First-principles data

## BeCr2O4 (Pnma), temperature: 600
Boltzmann equation in r²SCAN+U results
average phonon linewidth-to-frequency ratio at 600 K from the Boltzmann transport equation with r2SCAN+U: 1.06 %
proportion of κ_lat due to intermode phonon tunnelling at 600 K (Boltzmann transport, r²SCAN+U): 2.99 %

## aragonite CaCO3 (Pnma)
DD-r²SCANH results
DD-r2SCANH minimum direct gap minus fundamental gap: 0.01 eV

## Pd₄SnAs (Pnma, no. 62)
r2SCAN results
net spin moment: 0.00 Bohr magnetons per atom

## Nb₅MoSnTe (Pmm2, no. 25)
r²SCAN+rVV10 results
E_f: -0.26 eV/atom

## TiW₄Si₃ (I4/mcm, no. 140)
r2SCAN results
upshift of the highest-wavenumber Raman line at 1% compressive linear strain: 22.6 1/cm

## MnSe (P6₃mc, no. 186)
HSE06 with independent particles, at long wavelengths results
long-wavelength birefringence in the independent-particle approximation with HSE06 bands: 0.038
static refractive index (HSE06, independent-particle approximation): 2.26
experiment: MnSe (Fm-3m): refractive index = 2.83 (long-wavelength limit, n infinity)

## Cs₂RbInBiAs (011) (Ima2, no. 46)
r²SCAN+rVV10 results
remark: may be polar
surface energy σ: 0.30 J m-2

## MgCoMnF₆ (P4₂nm, no. 102)
r²SCAN+U results
crystal density: 3.91 g/cm3
energy relative to competing phases: 6 meV per atom

## RuBe3 (I4/mmm)
r2SCAN results
net spin moment: 0.00 Bohr magnetons per atom

## Lu₃Pd₇Au₂ (P4/mmm, no. 123), spin-orbit: if heavy
the Boltzmann equation for a metal (on r²SCAN's electron-phonon coupling, with PBEsol's spin-orbit correction) results
phonon contribution to the electrical resistivity at 300 K: 4.99 μΩ-cm
minimum over directions of the phonon-limited resistivity ρ at 300 K (r2SCAN, with SOC correction if any): 4.97 μΩ-cm
resistivity anisotropy ρ_max/ρ_min (r2SCAN, with any spin-orbit correction): 1.01
conduction-electron mean free path at 300 K calculated with r2SCAN plus any correction for spin-orbit interaction: 64.1 nm
electron transport relaxation time τtr at 300 K (Drude model, r2SCAN, incl. any SOC correction): 69.8 fs
r2SCAN resistivity of a square wire of width 8 nm at 300 K, including any spin-orbit correction: 19.2 μΩ-cm

## Hf₂Ni₂GaSb (I-42d, no. 122)
r²SCAN with the gap of HSE06, with independent particles results
Im(ñ) of the film at 365 nm: 2.74
real part of the film's complex refractive index at 365 nm: 4.07

## NbVO₂Cl₄ (100) (P1, no. 1)
r2SCAN results
surface energy σ: 0.03 J m-2

## HgTe₇ (P3₁21, no. 152)
r²SCAN+rVV10 results
net spin moment: 0.00 Bohr magnetons per atom

## chalcopyrite CuAlSe₂ (I-42d, no. 122)
HSE06 with spin-orbit coupling where it matters results
electron effective mass: 0.17 m_e

## CH₂B₃N₃ (Pmm2, no. 25)
HSE06 results
calculated band gap Eg: 5.69 eV

## Cs₆Ta₅ReOCl₂F₃₂ (100) (P1, no. 1)
r²SCAN+rVV10 results
surface energy σ: 0.18 J m-2

## TlPbMn₂SeBr₅ (Amm2, no. 38)
r²SCAN+U+rVV10 results
crystal density: 5.99 g/cm3
energy relative to competing phases: 11 meV per atom

## ordered In₀.₂₅Ga₀.₇₅S (P6₃/mmc, no. 194)
r²SCAN+rVV10 results
maximum directional lattice thermal conductivity at 300 K from the Boltzmann transport equation with r2SCAN: 14.69 W/m-K

## LaSeS (P2₁/c, no. 14)
r2SCAN results
atomic volume: 24.6 Å^3/atom

## Lu2CrThO8 (P-42m)
r2SCAN results
E_f: -3.26 eV/atom

## Heusler ScPd2Sn (Fm-3m)
PBEsol results
resistivity ρ at 300 K: 51.5 μΩ-cm
experiment: resistivity = 86.38 μΩ cm (polycrystal, 300 K, ac van der Pauw four-probe)

## PbAs₂Po₄ (40-1) (C2/m, no. 12)
r²SCAN+rVV10 results
surface energy σ: 0.36 J m-2

## Zn₆GeO₈ (P-42m, no. 111), temperature: 300
r2SCAN results
κL along c at 300 K (r2SCAN-BTE): 15.90 W/m-K
lattice thermal conductivity enhancement on isotopic purification at 300 K (r2SCAN): 5.4 %

## Mo2N (P63/mmc)
r2SCAN results
E_f: -0.34 eV/atom
experiment: Mo2N (phase not stated): formation enthalpy = -19.5 kcal/mol (298 K)

## Ga8Sn2O15 (C2/c), wavelength: 633, thickness: 10
r²SCAN, from the optical spectrum results
conduction-electron plasma energy: 2.00 eV

## TiV2Pt (P42/mmc)
r2SCAN results
G: 105 GPa
Young's modulus: 267 GPa

## ReRuB4 (Pmma)
r2SCAN results
E_f: -0.39 eV/atom

## PtAsSe (P2₁3, no. 198)
r²SCAN, intrinsic part, bands filled at 300 K results
spin-Hall conductivity (SHC) at the r²SCAN level: -201 ħ/e S/cm
unconventional spin Hall conductivity (r²SCAN, spin polarisation along the spin flow): 219 ħ/e S/cm

## CsGaCl₃ (Fm-3m, no. 225)
HSE06 results
calculated minimum vertical gap between the valence and conduction bands: 3.05 eV

## Y₂Zr₃Ru₂ (100) (C2/c, no. 15)
r2SCAN results
vacuum work function: 2.58 eV

## RuBe₄Al (F-43m, no. 216)
PBEsol results
crystal density: 4.82 g/cm3
energy relative to competing phases: -75 meV per atom
DOS(EF): 0.37 per eV per atom

## Ti₈O₅N₃F₈ (P4/mmm, no. 123)
PBEsol results
E_f: -2.88 eV/atom